tetragonal Ca2ZnN2 in #139
functional: PBEsol
lattice constant a: 3.550 Å
lattice constant c: 12.46 Å
experimental value: a = 3.583, c = 12.658 Å (diffraction)

γ-P3N5 in Imm2, (100) surface, 6.5 Å film
functional: PBE+D4
surface energy: 3.82 J/m²

monoclinic Na3In2CoO6 in #12, (010) surface, 9.4 Å thin film
functional: HSE06
electron affinity: 2.80 eV

cubic AuBe in #198, (001) surface, 9.3 Å thin film
functional: r²SCAN
remark: doubtful
density of states within about 0.2 eV of the Fermi level: 0.255 states/eV per atom

W2Se3Te in C2/m, sheet, 2 layers
functional: vdW-DF-cx
calculated band gap: 1.12 eV

tetragonal Mg3F2Br4 in #139, (100) surface, 11.6 Å thin film
functional: PBEsol
ionization potential: 7.27 eV

antifluorite Li2Se in #225
functional: PBEsol
volume: 17.8 Å³ per atom
experimental value: volume = 18.05 Å³/atom (diffraction)

orthorhombic ScAlNb2O8 in #21
functional: MACE-MPA-0 (machine-learned potential)
energy of formation: -2.99 eV per atom

orthorhombic TiCo2NiSi5 in #44, point defect W_Ti, 1 of 4 replaced
functional: PBE
density of states within about 0.4 eV of the Fermi level: 0.347 states/eV per atom

In2SeS in R3m, sheet, 2 layers
functional: PBE+D3(BJ)
remark: doubtful
hole mass (harmonic mean over directions): 3.275 m_e

NaBaPdH3 in P63/mmc
functional: PBE0@PBE
calculated widest gap near the Fermi level: 3.063 eV
calculated gap between filled and empty levels: 3.063 eV

MgTiB4 in P6/mmm
functional: PET-MAD-S 1.6 (machine-learned potential)
lowest optical phonon at the zone centre (negative if imaginary): 259.5 cm⁻¹

trigonal Mn3SeTe2 in #164, neutral point defect Te_Se, 24 atoms per supercell, pure elements as reference
functional: SevenNet-l3i5 (machine-learned potential)
defect formation energy: 0.63 eV

B20 PtAl, (001) surface, 9.7 Å thin film
functional: r²SCAN
work function: 4.52 eV

zinc blende CdS, (110) surface, 4.2 Å thin film
functional: HSE06@PBE
calculated band gap: 2.96 eV
experimental value: bulk CdS (sphalerite, F-43m): band gap = 2.42 eV (298 K)

trigonal Ti2Sn2S7Se in #156, neutral point defect V_Ti (next to 6 S), 36 atoms per supercell, pure elements as reference
functional: LDA
remark: doubtful: it includes the strain energy of another functional's geometry
defect formation energy: 5.51 eV

HfTi3N4 in C2/m, (010) surface, 7.6 Å film
functional: PBEsol
work function: 3.16 eV

2H-WTe2 in #194, nanosheet, 3-layer-thick film
functional: rev-vdW-DF2
mean electron mass: 0.45 electron masses

monoclinic GeSi7 in #6, neutral point defect V_Ge (site 2 of 2), Ge-rich case, periodic cell with 32 atoms
functional: r²SCAN
remark: doubtful: it includes the strain energy of another functional's geometry
defect formation energy: 4.00 eV

Cd6Te5Se in P31m, (10-10) surface, 13.9 Å film
functional: PBE
surface energy: 0.17 J/m²

trigonal Si2GeSn in #156, point defect Ga_Si (next to 3 Si and 1 Sn), 25% Ga-doped
functional: PBE
lattice constant a: 4.082 Å
lattice constant c: 6.976 Å
mean distance from the doped site to its 4 nearest neighbours: 2.516 Å
change in volume per atom: 1.705 %

smithsonite (ZnCO3), point defect Sb_Zn, 1 of 8 replaced
functional: PBE
net spin moment of the cell: 1 μB
largest spin moment on one atom: 0.217 μB

rhombohedral TiSeTe in #160, nanosheet, 5-layer-thick film
functional: LDA
density of states within about 0.2 eV of the Fermi level: 0.570 states/eV per atom

trigonal MgCdTe2 in #156, (11-20) surface, 6.9 Å thin film
functional: PBEsol
ionization potential: 5.64 eV